First-principles data

Calculations on KC6F (space group #187) with r²SCAN+rVV10 yield a magnetic moment of 0.00 μB per atom.
With GGA-PBE, we obtain for KVF3 (space group #2) a formation energy of -2.60 eV per atom.
Calculations on LuAlO3 (space group Ia-3) with r²SCAN yield a formation energy of -3.58 eV per atom.
With r²SCAN, we obtain for Sr2RuN2 (space group #139) a density of 5.26 g/cm³, an energy above competing phases of 61 meV/atom, a cohesive energy of 4.50 eV/atom and a states at Fermi level of 0.12 per eV per atom.
With the Bethe-Salpeter equation (on r²SCAN's bands), we obtain for KBBF (KBe2(BO3)F2) a binding energy of the lowest singlet exciton by the Bethe-Salpeter equation of 1.416 eV, a height of the first bright exciton above the lowest singlet of 651 meV and a height of the lowest singlet exciton above the lowest triplet of 556.2 meV.
With r²SCAN, we obtain for Ti3CoB2 (space group #156) a largest atomic moment of 1.65 μB, a magnetisation of 0.00 T, a size of the spin polarisation at Fermi level of 0.0 % and a lead of parallel spins over the best other order of -67.1 meV per magnetic atom.
With r²SCAN+U+rVV10, we obtain for CoBrCl (space group I212121) a largest atomic moment of 2.56 μB, a magnetisation of 0.00 T and a lead of parallel spins over the best other order of -25 meV per magnetic atom.
Measurements on P (yellow (white) phosphorus, I-43m) find a density of 1.82 g/cm³ (293 K). Calculations on simple cubic P with DFT-LDA yield a density of 3.66 g/cm³ and a states at Fermi level of 0.31 per eV per atom.
Calculations on Zr3Pd3Bi4 (space group I-43d) with GGA-PBE yield a calculated least direct gap of 0.70 eV.
With r²SCAN+rVV10, we obtain for Ta3MoS8 (space group #160) a density of 6.47 g/cm³, a cohesive energy of 5.78 eV/atom and a states at Fermi level of 0.382 per eV per atom.
Calculations on Pb2InTaO6 (space group #225) with HSE yield a volume of 13.8 Å³ per atom.
Calculations on CaEuZr2O6 (space group #31) with r²SCAN (remark: the magnetic order is undecided) yield a magnetic moment of 0.70 μB per atom.
With r²SCAN, we obtain for Sr2LaAlO5 (space group #140) a volume of 13.9 Å³ per atom.
Calculations on LiMnS2 (space group #141) with r²SCAN+rVV10 yield a spin polarisation of a current along its best direction of 0.0 %, a largest altermagnetic splitting of 0.00 eV and a mean altermagnetic splitting of 0.000 eV.
Calculations on PrSiB3 (space group Pmmm) (no spin) with GGA-PBE yield a bulk modulus of 136 GPa.
Calculations on MgNi2GaH (space group #123) with r²SCAN yield a formation energy of -0.31 eV per atom.
With r²SCAN+U, we obtain for Mn5Ti7O16 (space group P-1) a largest atomic moment of 4.21 μB, a magnetisation of 0.32 T and a lead of parallel spins over the best other order of -27 meV per magnetic atom.
As measured, NaPt2 (Fd-3m) has a volume of 17.45 Å³/atom (diffraction). Calculations on C15 NaPt2 with r²SCAN yield a volume of 17.6 Å³ per atom.
Calculations on Y2MgFeO6 (space group P21/c) with r²SCAN+U yield a largest atomic moment of 3.33 μB, a magnetisation of 0.00 T and a lead of parallel spins over the best other order of -5 meV per magnetic atom.
With r²SCAN, we obtain for SrBe(CN2)2 (space group #60) a formation energy of -0.76 eV per atom.
Calculations on Ga2Cr3O8 (space group #12) with r²SCAN+U yield a volume of 10.9 Å³ per atom.
Calculations on LaY3P4 (space group Cmmm) with r²SCAN+rVV10 yield a formation energy of -1.85 eV per atom.
Experimentally, TlF (Pma2) has a volume of 21.63 Å³/atom (diffraction). Calculations on CsCl-type TlF with HSE yield a volume of 19.8 Å³ per atom.
Calculations on Ti2Ni3Sn2 (space group #160) with GGA-PBE yield a volume of 15.8 Å³ per atom.